[DFT (PBEsol)] monoclinic Lu3InN4 (space group C2/c, No. 15): configurational energy relative to the ordered C2/m structure containing 42% unlike pairs = -0.419 meV atom⁻¹
[WC] alpha-tin, under 1 GPa pressure: D(E) averaged from about 0.2 eV below to about 0.2 eV above E_F = 0.059 states/eV per atom
[SevenNet-l3i5+D3(BJ) (machine-learned potential)] orthorhombic AlB7N8 (space group Pmm2, No. 25): volume per atom = 10.5 Å³ per atom
[GLLB-SC] orthorhombic KO3Cl (space group Pnma, No. 62), under +4.5% shear between [001] and [100]: theoretical band gap = 8.68 eV [experiment: unstrained KO3Cl (P21/m): band gap = 8.0 eV (reflection and photoemission yield spectra)]
[r2SCAN meta-GGA] orthorhombic KMn2F5 (space group Imma, No. 74): highest spin moment of any atom = 4.600 Bohr magnetons
[DFT (PBEsol)] willemite-II silicon nitride (space group I-43d, No. 220), -4.5% biaxial strain parallel to (110): elastic strain energy = 73.68 meV atom⁻¹, ⟨σ_∥⟩ (tension positive) = -28.74 GPa
[DFT (PBE)] orthorhombic ordered KTa0.5Nb0.5O3 (space group Pmm2, No. 25): volume per atom = 13.2 Å³ per atom
[DFT (PBE)] fcc silver, under 9 GPa pressure: volume per atom = 16.5 Å³ per atom [experiment: Ag (Fm-3m) at ambient pressure: volume = 17.05 Å³/atom (293 K, diffraction)]
[PBE+D3(BJ)] TaWSe4 (space group Pmmn): distance from Se to its farthest first-shell neighbor = 2.593 Å
[r2SCAN meta-GGA] cubic LaIn3 (space group Pm-3m, No. 221) (remark: doubtful): average electron speed at the Fermi level = 6.189 10⁵ m/s
[PBE+D3(BJ)] trigonal GeSi3C3Sn (space group P3m1, No. 156), uniaxial strain ∥ [11-20]: +0.8%: D(E) averaged from about 0.2 eV below to about 0.2 eV above E_F = 0.118 states/eV per atom, elastic strain energy = 0.557 meV atom⁻¹, uniaxial stress (tension positive) = 1.708 GPa
[DFT (PBEsol)] monoclinic CuMn2BiSe4 (space group Cm, No. 8), uniaxial strain ∥ [010]: -2%: volume per atom = 23.8 Å³ per atom
[HSE06 hybrid DFT] tetragonal ordered AlP0.6As0.4 (space group I-4m2, No. 119): theoretical band gap = 2.17 eV
[RPBE] hexagonal Sc2ZrN2S2 (space group P-6m2, No. 187) (remark: doubtful: it includes the strain energy of another functional's geometry): enthalpy of formation = -1.30 eV/atom
[DFT-LDA] Ga3AlN4 (space group Cm), +3% biaxial strain in the (100) plane, other dimensions held: conduction-band effective mass = 0.19 m₀
[DFT (PBEsol)] hexagonal ordered W0.5Mo0.5N (space group P-6m2, No. 187): volume per atom = 9.9 Å³ per atom
[DFT (PBEsol)] SrCaSn2O6 (space group Fm-3m) (remark: doubtful): direction-averaged hole mass m_h (harmonic mean) = 1.002 m₀
[rev-vdW-DF2] Ge2Bi2Te5 (space group R3m), -1% uniaxial strain along [1-100]: volume per atom = 31.7 Å³ per atom
[DFT (PBEsol)] InGaSb2 (space group Ima2): mass density = 5.665 g/cm3, avg. NN distance r_NN = 2.693 Å, a = 8.921 Å, unit-cell edge length b = 8.930 Å, length of lattice vector c = 12.60 Å
[r2SCAN+rVV10] hexagonal Hf3Ge3N8 (space group P-6, No. 174): conduction-band effective mass = 0.32 m₀
[PET-OMat-S (machine-learned potential)] In2GaSb3 (space group Pm), -3% uniaxial strain along [001]: elastic strain energy = 6.255 meV atom⁻¹, uniaxial stress (tension positive) = -1.936 GPa
[DFT (PBEsol)] MgLa2TiO6 (space group P21/c), -1.6% uniaxial strain along [100]: volume per atom = 12.0 Å³ per atom [experiment: unstrained MgLa2TiO6 (P21/c): volume = 12.10 Å³/atom (diffraction)]
[DFT (PBEsol)] clinosafflorite (cobalt diarsenide), under +1.5% shear between [010] and [001]: elastic strain energy = 1.316 meV atom⁻¹, shearing stress (τ) = 1.875 GPa
[r2SCAN+rVV10] W3MoSe8 (space group P-6m2), on the lattice of W3MoS8: avg. NN distance r_NN = 2.496 Å, mean distance between the selenium site and the 3 closest atoms = 2.496 Å
[DFT (PBE)] trigonal ordered MgS0.25Se0.25Te0.5 (space group P3m1, No. 156): volume per atom = 29.4 Å³ per atom
[DFT (PBE)] L12 Pd3Au: volume per atom = 15.9 Å³ per atom
[PW91] antiperovskite Mn3GaC, FM: total magnetic moment per atom = 1.20 Bohr magnetons per atom [experiment: Mn3GaC (Pm-3m): saturation moment per atom = 0.6622 μB (powder, in a saturating field, 4.2 K, high-field magnetisation)]
[DFT (PBE)] orthorhombic ordered Zr0.5Ti0.5O2 (space group Cmmm, No. 65), +1% biaxial strain parallel to (001): theoretical band gap = 2.08 eV [experiment: unstrained Zr0.5Ti0.5O2 (alloy, Pbcn): band gap = 3.65 eV (diffuse reflectance at room temperature)]
[MACE-MPA-0 (machine-learned potential)] hexagonal tantalum diboride (TaB2) (space group P63/mmc, No. 194): elastic modulus C44 = 241.5 GPa, Poisson's ratio ν_H in the Hill approximation = 0.216, longitudinal wave speed c_L in a polycrystal = 7.532 km s⁻¹, transverse elastic wave velocity in the polycrystal = 4.532 km s⁻¹, Debye temperature (elastic) = 698.7 K [experiment: TaB2 (P6/mmm): Debye temperature = 545 K]
[SCAN] trigonal ordered ReS1.5Se0.5 (space group P3m1, No. 156): total magnetic moment per atom = 0.00 Bohr magnetons per atom
[DFT-LDA] trigonal Ca3SnI8 (space group P3m1, No. 156), +1% (0001) biaxial strain, out-of-plane dimension fixed: elastic strain energy = 1.064 meV atom⁻¹, ⟨σ_∥⟩ (tension positive) = 0.442 GPa
[DFT (PBE)] trigonal PtCu2 (space group P-3m1, No. 164), +1% biaxial strain parallel to (0001): D(E) averaged from about 0.2 eV below to about 0.2 eV above E_F = 0.382 states/eV per atom, average electron speed at the Fermi level = 7.930 10⁵ m/s, elastic strain energy = 2.703 meV atom⁻¹, ⟨σ_∥⟩ (tension positive) = 3.140 GPa